At the SCAN+rVV10 level, tetragonal RbCuMnTe2 (I-4m2) (-2.4% uniaxial strain along [001]) shows a largest single-site spin moment (m_max) of 4.284 Bohr magnetons, a ΔE vs. the undeformed cell of 1.581 meV/atom and a uniaxial stress σ (positive in tension) of -0.707 GPa.
At the DFT-HSE06 level, trigonal KWOsO6 (P312) shows a largest single-site spin moment (m_max) of 2.221 Bohr magnetons and a 50th-percentile optical transition energy of 7.693 eV.
At the DFT-PBE level, orthorhombic Ca2Co3Ge2 (Pmma) shows a largest single-site spin moment (m_max) of 1.380 Bohr magnetons.
At the BEEF-vdW level, orthorhombic ReCl4 (Cmmm) shows a largest single-site spin moment (m_max) of 2.053 Bohr magnetons.
At the HSEsol level, monoclinic Mn3IrRhS8 (Cm) (at 4 GPa) shows a largest single-site spin moment (m_max) of 4.425 Bohr magnetons.
At the DFT-PBEsol level, orthorhombic CoNi3Al2 (Pmmm) (spins 120° spiral) shows a largest single-site spin moment (m_max) of 1.499 Bohr magnetons and an E − E(parallel-spin start) of -5.753 meV per Co atom.
When PVO4 (Cmcm) is measured, the ordered moment is 0.8 μB (for V, at 2 K, by neutron diffraction, on a powder). At the DFT-HSE06 level, CrVO4-type PVO4 (spins 90° spiral) shows a largest single-site spin moment (m_max) of 1.875 Bohr magnetons.
At the GAM level, cubic Ba2LaCoO6 (Fm-3m) (+2% biaxial strain in the (001) plane, other dimensions held) shows a largest single-site spin moment (m_max) of 1.585 Bohr magnetons.